First-principles data

[PET-OMAD-S (machine-learned potential)] L12 Ag3In, +0.5% strain applied along the [111] axis: volume = 17.8 Å³/atom; vs lab value: unstrained Ag3In (Pm-3m): volume = 17.79 Å³/atom (diffraction)
[HISS] Ni2AuAg3 (P4/mmm): net moment = 0.35 μB/atom
[PET-OMat-S (machine-learned potential)] AsHf4N2Sn (#187): bulk modulus = 161 GPa
[rVV10] HgSe2Sn (#186): shear modulus (Hill average) = 6.33 GPa, Young's modulus (Hill average) = 17.73 GPa, elastic constant C11 = 35.72 GPa, elastic constant C12 = 27.72 GPa, elastic constant C13 = 18.33 GPa
[PBEsol] cubic cesium potassium antimonide, -3% (001) biaxial strain: energy relative to the unstrained cell = 5.533 meV/atom, mean in-plane stress, positive in tension = -0.766 GPa
[r2SCAN] Cl6InSr2Tl (#146): volume = 33.8 Å³/atom
[r2SCANh] Si5Sn (#119), +1.2% strain applied along the [110] axis: theoretical band gap = 0.89 eV
[PBEsol+D3] bismuth oxyselenide (#139), -3% (110) biaxial strain: volume = 17.7 Å³/atom; vs lab value: unstrained Bi2O2Se (I4/mmm): volume = 18.49 Å³/atom (diffraction)